Calculated properties

According to SevenNet-0 (machine-learned potential), Mg5Cd3S8 (P-4) has an elastic constant C44 of 28.17 GPa.

At the PET-OMat-S (machine-learned potential) level, Zr2InS3 (P-3m1) shows a volume of 22 Å³/atom.

At the DFT (PBE) level, Pb2SnTiO6 (P4/mmm) shows an electron effective mass of 0.30 m_e.

At the DFT (PBEsol) level, Sr2NiVO6 (P4/mmm) shows a volume of 11 Å³/atom.

At the DFT (r2SCAN) level, beta-tin Si (I41/amd) (+1.2% uniaxial strain along [110]) (remark: without LO-TO splitting) shows a highest zone-center phonon of 313 cm-1. In the lab, unstrained Si (diamond cubic, Fd-3m) shows a highest zone-centre phonon of 520 cm⁻¹ (single crystal, micro-Raman).

At the DFT (PBE) level, Hf2ZrTi3H6 (Pm) (-1.2% uniaxial strain along [001]) shows a density of states within about 0.4 eV of the Fermi level of 0.596 states/eV per atom, an energy relative to the unstrained cell of 0.948 meV/atom and a uniaxial stress, positive in tension of -2.037 GPa.

At the DFT-LDA level, CoNiSi4 (P4/mmm) (at 1.5 GPa) shows a density of states within about 0.2 eV of the Fermi level of 0.177 states/eV per atom.

According to DFT (PBE), Be2GaN2Cl (P-6m2) (remark: without LO-TO splitting) has a highest zone-center phonon of 782 cm-1.

At the DFT (PBE) level, Rb2PdC2 (P-3m1) shows a bulk modulus of 31 GPa.

At the LAK level, cubic perovskite PbSnO3 shows a bulk modulus of 168 GPa.

According to SevenNet-l3i5 (machine-learned potential), Sc2InGaO6 (R3) has a bulk modulus of 172 GPa.

At the DFT (PBE) level, MgZn2O3 (Cm) (+2% biaxial strain in the (010) plane) shows an electron effective mass of 0.22 m_e.